First-principles data

A free-standing 2D crystal of BN was studied in PBE+D3, where its E_vac − E_VBM equals 5.82 eV.
Within LDA, a free-standing 2D crystal of α-GeSe in Pnma (2-layer stack) is found to have an E_vac − E_VBM of 4.45 eV. As measured, GeSe (orthorhombic (GeS-type, Pnma)) has an ionisation energy of 5.47 eV (photoemission).
Within LAK, ordered In0.5Ga0.5S (100) in Pmn21 (film thickness 7.6 Å) is found to have an E_vac − E_VBM of 6.04 eV.
A free-standing 2D crystal of TaIrS4 in Pmn21 (1-layer) was studied in PBE+D3(BJ), where its E_vac − E_VBM equals 5.77 eV.
The (100) surface of In3Al2P5 in I-4m2 (4.0 Å film) was studied in PBEsol, where its E_vac − E_VBM equals 5.44 eV.
Within PBE, the (010) surface of Cd5SeTe4 in R3m (9.3 Å film) is found to have an E_vac − E_VBM of 5.39 eV.
Within PBE0@PBE, ordered Mg0.5Zn0.5O (100) in Pmn21 (film thickness 9.9 Å) is found to have an E_vac − E_VBM of 7.64 eV.
AgTlTe (010) in Pnma (film thickness 7.3 Å) was studied in r²SCAN, where its E_vac − E_VBM equals 4.69 eV.
Within PBEsol, SrAl2Si2 (11-20) in P-3m1 (film thickness 10.4 Å) is found to have an E_vac − E_VBM of 3.60 eV.
Within HSE06@PBE, CdZn2Te3 (100) in I-4m2 (film thickness 4.4 Å) is found to have an E_vac − E_VBM of 5.74 eV.
A sheet of HfSnS2Se2 in P2/m (2 layers) was studied in HSE06, where its E_vac − E_VBM equals 6.30 eV.
Within PBEsol, Mg4S2SeTe (11-20) in P3m1 (film thickness 4.2 Å) is found to have an E_vac − E_VBM of 6.22 eV.
The (010) surface of monoclinic Cu2GeS3 in Cc (17.0 Å film) was studied in B3LYP, where its E_vac − E_VBM equals 5.89 eV.
Li4NH (110) in I41/a (film thickness 8.5 Å) was studied in PBE+D2, where its E_vac − E_VBM equals 3.48 eV.
Within rev-vdW-DF2, a sheet of In5GaSe4S2 in Cm (2 layers) (remark: doubtful) is found to have an E_vac − E_VBM of 5.87 eV.
A free-standing 2D crystal of γ-GaSe (3-layer stack) was studied in PBE+D3(BJ), where its E_vac − E_VBM equals 5.32 eV. In the lab, GaSe (phase not stated) shows an ionisation energy of 5.4 eV.